Computed values

compound  symmetry  system  theory  remark  result  measured
ordered Cd₀.₅Mg₀.₅WO₄  P2  -  PET-OMat-S (machine-learned potential)  without LO-TO splitting  ω_max(Γ) 845 cm⁻¹  -
ordered Ba₀.₅Ca₀.₅Al₄  Cmmm  -  PBE  -  theoretical density 2.897 g/cm3; average nearest-neighbour interatomic distance 2.810 Å; unit-cell parameter a 6.304 Å; b 11.30 Å; lattice constant c 6.329 Å; ⟨d⟩ from the Ca site to its 16 NNs 3.508 Å  -
MnFe₂Co  P3m1  -  SCAN  -  mean density of states in a window of roughly ±0.2 eV centred on E_F 1.014 states/eV per atom; average Fermi velocity 2.505 10⁵ m/s; spin polarisation near the Fermi level -45.94 %; maximum local spin moment 2.872 μ_B  -
caesium calcium hydride  Pm-3m  (111) in-plane biaxial strain of +1%  PBEsol  -  computed lowest direct band-gap energy E_dir 2.808 eV  -
PVO₄  Cmmm  (001) in-plane biaxial strain of +1.2%  r2SCAN  -  maximum local spin moment 1.298 μ_B  unstrained PVO4 (Cmcm): ordered moment 0.8 μB (for V, 2 K, neutron powder diffraction)
lithium niobite (LiNbO₂)  -  (0001) in-plane biaxial strain of +0.5%  PBE  -  strain perpendicular to the (0001) plane -0.160 %  -
ordered HfS₀.₅SeTe₀.₅  -  two-dimensional crystal, strained +0.8% along both in-plane axes  PBE  -  work function Φ 4.89 eV  -
SnCdO₂  P4mm  -  PBE+D3(BJ)  -  heat of formation -1.01 eV/atom  -
Zr₂WGe₆  C222  sheared by +1.5% between the [100] and [010] axes  PBEsol  -  average nearest-neighbour interatomic distance 2.668 Å; smallest first-neighbour distance of germanium 2.650 Å; d_max from Ge to its first coordination shell 2.961 Å  -
rock-salt InAs  Fm-3m  -  PBEsol+D3  -  cell volume per atom 22.0 Å³/atom  InAs (F-43m): volume 27.79 Å³/atom (diffraction)
CoNi₃O₄  Cmmm  -  PBE  -  d_max from Co to its first coordination shell 2.145 Å  -
GeSi3  C2/m  +1.5% uniaxial strain along [100]  Tersoff (force field)  -  E_strain 2.309 meV/atom; applied uniaxial stress (σ > 0 for tension) 2.384 GPa  -
HT-lithium cobaltate  -  (0001) in-plane biaxial strain of +3%  PBE  -  unit-cell parameter a 2.933 Å; lattice constant c 13.76 Å; theoretical density 4.754 g/cm3; average nearest-neighbour interatomic distance 2.004 Å; smallest first-neighbour distance of oxygen 1.958 Å; d_max from O to its first coordination shell 2.142 Å  unstrained LiCoO2 (HT-LCO, layered, R-3m): a = 2.816, c = 14.08 Å; unstrained LiCoO2 (layered rhombohedral, R-3m): density 5.05 g/cm³
Pt₂PdNiSi₄  Pm  -  PBE  -  unit-cell parameter a 5.491 Å; b 3.543 Å; lattice constant c 5.972 Å; theoretical density 9.540 g/cm3; average nearest-neighbour interatomic distance 2.394 Å; β angle of the conventional unit cell 90.11 °  -
Sc₃BSn  Pm-3m  -  LDA  -  G_Hill 76.61 GPa; VRH-averaged elastic modulus E 180.5 GPa; C11 218.4 GPa; C12 30.85 GPa; C44 66.92 GPa; Voigt-Reuss-Hill Poisson ratio ν_VRH 0.178  -
Sr₂ZrGeS₆  P-3m1  -  SevenNet-0 (machine-learned potential)  -  heat of formation -1.31 eV/atom  -